Simulation summary

In experiments on GeSSe (β), the density is 3.6 g/cm³ (phase obtained by shock compression). Within PBEsol, monoclinic GeSSe (C2) (C2 site ordering) is found to have a density of 4.047 g/cm³, a mean distance to the nearest neighbour of 2.294 Å, a lattice constant a of 8.073 Å, a lattice constant b of 9.267 Å, a lattice constant c of 8.057 Å and a β of the conventional cell of 90.05 °.
weberite-type GaNiNa2F7 was studied in r2SCAN, where its computed gap between filled and empty bands at the mesh's k-points, which can be wider than the band gap (0 if under 0.1 eV) equals 3.37 eV.
tetragonal Zr3HfO8 (P-4m2) (biaxially strained by +0.5% in the (001) plane) was studied in PET-OMat-S (machine-learned potential), where its energy relative to the unstrained cell equals 0.963 meV/atom and its mean in-plane stress, positive in tension equals 2.669 GPa.
Within optB88-vdW, orthorhombic Ga2Ni2HfSr (Imm2) (pressurized to 0.5 GPa) is found to have a density of states within about 0.2 eV of the Fermi level of 0.686 states/eV per atom.
trigonal NbZrHfN3 (P-3m1) (biaxially strained by +3% in the (0001) plane) was studied in PBEsol, where its strain normal to the (0001) plane equals -2.501 %.
Within PET-OMAD-S (machine-learned potential), alpha-titanium (+1% strain applied along the [1-100] axis) is found to have an energy relative to the unstrained cell of 0.737 meV/atom and a uniaxial stress, positive in tension of 0.993 GPa.
Within r2SCAN+rVV10, NbW2MoS8 (P-6m2) is found to have a computed band gap of 0.00 eV.
As measured, unstrained BaTiO3 (R3m) has a volume of 12.83 Å³/atom (diffraction). Within WC, rhombohedral barium titanium oxide (R3m) (biaxially strained by +1.5% in the (0001) plane) is found to have a volume of 13.1 Å³ per atom.